Computed values

Calculations on NbAgSi$_2$ (niobium silver silicide) (P4/nmm) with HSE03+SOC yield an average DOS within approximately ±0.2 eV of the Fermi level of 0.168 states/eV per atom, a G$_H$ of 75.35 GPa, an E$_{VRH}$ of 194.7 GPa, an elastic stiffness coefficient c$_{11}$ of 244.4 GPa, an elastic stiffness coefficient c$_{12}$ of 181.9 GPa and an elastic stiffness coefficient c$_{13}$ of 85.76 GPa. Calculations on B$_2$CaTe$_4$ (I4/m) with rVV10 yield a hole conductivity effective mass (directional harmonic mean) of 0.558 mₑ. Calculations on Na$_3$TaF$_8$ (sodium octafluorotantalate) (C2/c) ((100)-plane biaxial strain: -2%) with DFT-r2SCAN yield a lattice parameter a of 11.50 Å, a length of lattice vector b of 5.209 Å, a c-axis lattice parameter of 10.84 Å, a theoretical density of 4.723 g/cm³, an average nearest-neighbor distance of 2.060 Å and a minimum first-shell coordination distance d$_{min}$ of F of 1.978 Å. Experiment gives Na3TaF8 (C2/c) a = 11.52, b = 5.38, c = 11.21 Å (X-ray diffraction, on the paper's own axes). Calculations on HfTa$_3$ intermetallic (Fm-3m) with DFT (LDA) yield a V/N of 17.9 Å³ per atom. With DFT-PBEsol, we obtain for RbHgBr3 (Pm-3m) a V/N of 33.6 Å³ per atom. With DFT-r2SCAN, we obtain for TlRbLi2TeSe (Pm) (+1.5% biaxial strain in the (001) plane) (remark: doubtful) a hole conductivity effective mass (directional harmonic mean) of 0.524 mₑ. Calculations on LuFeSi (lutetium iron silicide) (P4/nmm) with DFT-PBEsol yield a theoretical density of 8.868 g/cm³, an average nearest-neighbor distance of 2.462 Å, a lattice parameter a of 3.946 Å, a c-axis lattice parameter of 6.228 Å and a smallest separation between any iron atom and another atom of 2.296 Å. With mBEEF, we obtain for CaO$_3$Sb (R-3) an E$_{onset}$ (α = 10 μm⁻¹) of 2.392 eV, a reflectance at 589 nm of 21.54 %, a real refractive index (589 nm) of 2.732, an extinction coefficient at 589 nm of 0.006, a real refractive index (193 nm) of 1.994 and an extinction coefficient at 193 nm of 1.066.